## MgZn2WN4 (space group I-42m)
HSE results
calculated smallest direct gap: 3.564 eV

## LiAgNaSb (space group P6_3mc)
HSE results
volume: 22 Å³ per atom

## ZrAl2O5 (space group Cmcm)
HSE results
calculated band gap: 6.5 eV

## t-lanthanum vanadate, 4.5 GPa
mBEEF results
volume: 15 Å³ per atom
measured: LaVO4 (P21/c) at ambient pressure: volume = 13.90 Å³/atom (293 K, diffraction)

## Al2CoLaAg (space group P4/mmm)
GGA-PBEsol results
calculated band gap: 0.0 eV

## antifluorite dicalcium germanide, +1.5% equibiaxial strain in (001)
r²SCAN results
density: 2.673 g/cm³
mean distance to the nearest neighbour: 3.136 Å
shortest distance from Ge to its first shell of neighbours: 3.136 Å
longest distance from Ge to its first shell of neighbours: 3.136 Å
strain normal to the (001) plane: -0.442 %

## manganese niobate (space group C2/m)
r²SCAN+rVV10 results
electron effective mass: 1.35 electron masses

## ordered Ba0.25Ca0.75O (space group Pm-3m)
r²SCAN results
remark: doubtful: two programs disagree under PBEsol
energy of mixing from BaO and CaO in the Fm-3m structure: 178.8 meV/atom

## MgSiSb2 (space group I-42d)
r²SCAN results
elastic constant C33: 60.49 GPa
elastic constant C44: 32.09 GPa
Poisson's ratio (Hill average): 0.297
longitudinal speed of sound in a polycrystal: 4.423 km/s
transverse speed of sound in a polycrystal: 2.377 km/s
elastic Debye temperature: 253.5 K

## CaCdAsH (space group P63mc), +0.5% uniaxial strain along [11-20]
MACE-MPA-0 (machine-learned potential) results
energy relative to the unstrained cell: 0.106 meV/atom
uniaxial stress, positive in tension: 0.336 GPa

## Al4YZn (space group P-3m1)
WC results
remark: doubtful: it includes the strain energy of another functional's geometry
formation energy: -0.2 eV per atom

## LiNbO3-type zinc metagermanate, under +3.6% shear between [1-100] and [11-20]
GGA-PBEsol results
static dielectric constant: 19